Computed values

Ta4Nb2C3 [#156]; LDA (remark: doubtful: it includes the strain energy of another functional's geometry); E_form: -0.6 eV/atom
Sr2BiTaO6 [#12]; PBEsol; atomic volume: 15 Å³ per atom
zinc-blende AlAs [F-43m], -3% biaxial strain in the (001) plane, other dimensions held; PBEsol; static dielectric constant ε0: 11; vs experiment: unstrained AlAs (F-43m): static permittivity = 10.6
Zr4AsSe5 [C2/m], -1.2% biaxial strain in the (001) plane; r²SCAN; density of states within about 0.2 eV of the Fermi energy: 0.390 states/eV per atom; E_strained − E_unstrained: 3.328 meV atom⁻¹; mean in-plane stress (negative in compression): -1.898 GPa
SrCaV2O7 [C2]; r²SCAN; bulk elastic modulus: 70 GPa
Ba2SrIn2As4 [#12], +2.4% (001) biaxial strain, out-of-plane dimension fixed; HSE06; average nearest-neighbour interatomic distance: 2.874 Å; minimum first-shell distance around In: 2.607 Å; longest In bond length in the first coordination shell: 2.866 Å
PbB2ZrO6 [#148], under 12 GPa; HSE06; calculated Eg: 5.1 eV
CuAl2O4 spinel, uniaxial strain ∥ [001]: +1%; r²SCAN; volumetric mass density: 4.592 g cm⁻³; average nearest-neighbour interatomic distance: 1.912 Å; minimum first-shell distance around Al: 1.905 Å; longest Al bond length in the first coordination shell: 1.908 Å; average lateral strain: -0.571 %; vs experiment: unstrained CuAl2O4 (spinel, Fd-3m): density = 4.55 g/cm³ (X-ray density)
C2H5N3O3 [#9], under 4 GPa; r2SCAN+D3(BJ); atomic volume: 7 Å³ per atom; vs experiment: C2H5N3O3 (Cc) at ambient pressure: volume = 8.42 Å³/atom (77 K, diffraction)
C2GeSi [#160], biaxially strained by -3% in the (0001) plane; rev-vdW-DF2; atomic volume: 11 Å³ per atom
SbAl4PAs4 [#44], under 6 GPa; r2SCAN+rVV10; calculated Eg: 0.0 eV
FePt2Ga [#139]; PET-OMat-S (machine-learned potential); atomic volume: 15 Å³ per atom
Ga5AlP3As3 [#156]; PBEsol; hole effective mass (harmonic mean over directions): 0.170 m_e
hexagonal La2O2S [P-3m1], +3% biaxial strain in the (0001) plane; optB86b-vdW; calculated Eg: 3.1 eV
AsFCl2 [#8]; r2SCAN+D3(BJ) (remark: doubtful: it relaxed to a cell whose proportions differ from the given one's by over 8%); softest optical mode frequency at q = 0 (negative if unstable): 58.25 cm⁻¹
Ba2Au2Zn [#12], biaxially strained by +1.6% in the (001) plane; WC; density of states within about 0.2 eV of the Fermi energy: 0.638 states/eV per atom